DFT results

* NaLaMgTeO6 (space group P2_1/m): DFT-HSE06 calculated band-gap energy 4.8 eV
* Ruddlesden-Popper SrLa2Al2O7: DFT-r2SCAN calculated band-gap energy 3.3 eV
* ScTe5 (space group Cmcm): DFT-HSE06 calculated band-gap energy 0.0 eV
* ZnAlAsS (space group Pmn2_1): G0W0 with spin-orbit coupling calculated band-gap energy 3.0 eV
* Li2Ga3SbO8 (space group P4_332): DFT-r2SCAN calculated band-gap energy 3.9 eV
* Cu8Hg4TcSi3Te8Se8 (space group C2): DFT-HSE06 calculated band-gap energy 0.7 eV
* AgCd2AlS4 (space group I-42m): DFT-HSE06 calculated band-gap energy 2.5 eV
* Sr2LuNbO6 double perovskite: DD-r2SCANH with spin-orbit coupling calculated band-gap energy 5.7 eV
* YSe2 (space group Immm): DFT-HSE06 calculated band-gap energy 0.9 eV
* Ba2Sr(AsO4)2 (space group R-3m): DD-RSH-CAM with spin-orbit coupling calculated band-gap energy 8.3 eV
* KGaSb4 (space group Pnma): DFT-HSE06 calculated band-gap energy 0.8 eV
* Ag24CrSb7O32 (space group P1): DFT-HSE06 calculated band-gap energy 1.2 eV
* rock-salt YBi (space group Fm-3m): DFT-PBEsol calculated band-gap energy 0.0 eV [measured: band gap 0 eV (metallic, no gap)]
* MgCrO4 (space group Cmcm): DFT-HSE06 calculated band-gap energy 3.8 eV
* Fe5Co2 (space group C2/m): DFT-r2SCAN calculated band-gap energy 0.0 eV
* K4CdAs2 (space group R-3m): DD-RSH-CAM with spin-orbit coupling calculated band-gap energy 1.8 eV
* Mg2ZnO3 (space group Cmc2_1): DFT-HSE06 calculated band-gap energy 4.3 eV
* TlMgF3 fluoroperovskite: DFT-HSE06 calculated band-gap energy 5.3 eV
* ZnBeSe2 (space group I-42d): DFT-r2SCAN calculated band-gap energy 3.1 eV
* cubic PbZrO3 (space group Pm-3m): DFT-HSE06 calculated band-gap energy 3.5 eV
* Y7FeAl24O48 (space group C2): DFT-HSE06 calculated band-gap energy 3.3 eV
* Sr3Ge2O7 (space group P-1): DFT-HSE06 calculated band-gap energy 5.0 eV
* In2AlN3 (space group I-4m2): DFT-HSE06 calculated band-gap energy 1.6 eV
* Nb3SBr7 (space group P3m1): r2SCAN+rVV10 calculated band-gap energy 0.9 eV